* platinum(II) sulfide(121) slab [P4_2/m]: r2SCAN adsorption energy of the undissociated CO2 molecule with the r²SCAN meta-GGA -0.41 eV
* intermetallic Ta2W5Mo5 [C2/m]: r2SCAN B0 282 GPa
* intermetallic Mg8Sn [I4/mmm]: r2SCAN ΔEf 0.0 eV per atom
* γ-LiFeO2 [I41/amd]: r²SCAN+U ΔEf -1.9 eV per atom; vs expt.: LiFeO2 (alloy, Fm-3m): formation enthalpy -750.7 kJ/mol (solution calorimetry)
* thallium silver telluride TlAgTe [Pnma]: DD-r²SCANH with spin-orbit coupling DD-r2SCANH minimum direct gap minus fundamental gap 0.11 eV
* Ba2MgTeO6 [Fm-3m], ion: Mn2+: r²SCAN+U, scaled to measurement Mn²⁺ luminescence energy from r2SCAN+U 2.158 eV
* magnesium dimolybdate(001) slab [P2_1/c]: r²SCAN+U adsorption energy of H2O at a cation site -0.71 eV, adsorption energy of CO at a cation site -0.31 eV, relative energy of adsorption ΔEad(CO) − ΔEad(H2O) at a surface metal or metalloid ion 0.40 eV
* scandium cobalt germanide Sc2CoGe2 [C2/m], (001) facet: r2SCAN specific surface energy 1.4 J m⁻²
* Pt15GeB16 [Cm]: r2SCAN density 14.05 g/cm3, formation energy ΔEcp relative to the most competing phases 81 meV atom⁻¹, cohesive energy Ec 6.01 eV per atom, total density of states (TDOS) at EF 0.19 per eV per atom
* magnesium cadmium sulfide Mg5CdS6 [P31m]: DD-RSH-CAM with spin-orbit coupling computed E_gap 5.0 eV
* Magnéli phase V5O9: r²SCAN+U B0 194 GPa
* titanium silver carbide Ti4AgC3 [P6_3/mmc]: PBEsol cell volume per atom 12 Å^3/atom
* BaZnAsF [P4/nmm]: r2SCAN ΔEf -2.1 eV per atom
* hexagonal BTO: derived from HSE06, and from the study of doping limits (r²SCAN, against HSE06's band edges) Fermi energy range ΔEF between the two doping limits 2.81 eV
* yttrium zinc nitride Y3ZnN [Pnma]: HSE06 computed E_gap 0.0 eV
* yttrium scandium oxide YSc3O6 [P2_1/m]: HSE06 ΔEf -3.7 eV per atom